Simulation summary

## WZ AsGa
PBEsol results
calculated E_gap: 0.39 eV
lab value: AsGa (F-43m): band gap = 1.42 eV (298 K, direct)

## Al3AsP2 in Imm2, orthorhombic, (1 0 0) surface, 7.8 Å film
HSE06 results
calculated E_gap: 2.03 eV

## AlGaNP in R3m, rhombohedral
LDA results
calculated E_gap: 0.00 eV

## STe2Y2 in Amm2, orthorhombic
LDA results
calculated E_gap: 0.53 eV

## FePt, (110) film, about 8 Å thick, with Ni for the outermost Fe
PBEsol results
calculated E_gap: 0.00 eV

## MoCo3 in Pm-3m, (111) surface, 4.1 Å film
r²SCAN results
remark: doubtful
calculated E_gap: 0.00 eV

## Bi2O6Zn in Pmn21, orthorhombic
HSE03 results
calculated E_gap: 0.63 eV
lab value: Bi2O6Zn (trirutile, P42/mnm): band gap = 1.53 eV

## ordered Mg0.5Zn0.5Se in P63mc, hexagonal, (10-10) surface, 10.8 Å film
PBE0@PBE results
calculated E_gap: 3.42 eV

## ordered Hf0.5Ti0.5O2 in I41/a, tetragonal
GW (G0W0@PBEsol) results
calculated E_gap: 5.13 eV
lab value: Hf0.5Ti0.5O2 (orthorhombic, Pbcn): optical gap = 3.42 eV (nanostructure, nanocrystalline sputtered film, allowed indirect transition, optical transmission)

## AlGaO3 in R3c
PBEsol results
calculated E_gap: 3.87 eV
lab value: AlGaO3 (alloy, R-3c): band gap = 6.45 eV (film, XPS energy-loss onset)

## Au3Rb3Sb2 in R-3m, rhombohedral
HSE06@PBE results
calculated E_gap: 1.53 eV

## Cl6SnTl2 in I4/mmm, tetragonal
LDA results
calculated E_gap: 2.22 eV